Simulation summary

trigonal YInAlN3 in P3m1, trigonal, -1% (0001) biaxial strain
functional: r²SCAN
orientationally averaged effective hole mass (harmonic average): 0.728 m_e

tetragonal TiTaC2 in P4/mmm, tetragonal, +2% axial strain along [100] at fixed cross-section
functional: GGA-PBEsol
density of states N(E) averaged over approximately EF ± 0.2 eV: 0.302 states/eV per atom
average Fermi velocity: 6.784 10⁵ m/s
strain energy Es: 7.418 meV atom⁻¹
uniaxial stress (tension positive): 11.08 GPa

rhombohedral B2NAs in R3m, rhombohedral, cell parameters taken from B2NP
functional: MACE-MPA-0 (machine-learned potential)
remark: without LO-TO splitting
top zone-centre optical mode: 1106 cm^-1

rock-salt ZrN in Fm-3m
functional: r2SCAN+rVV10
mean atomic volume: 12.0 A^3/atom
measured: volume 11.99 Å³/atom (diffraction)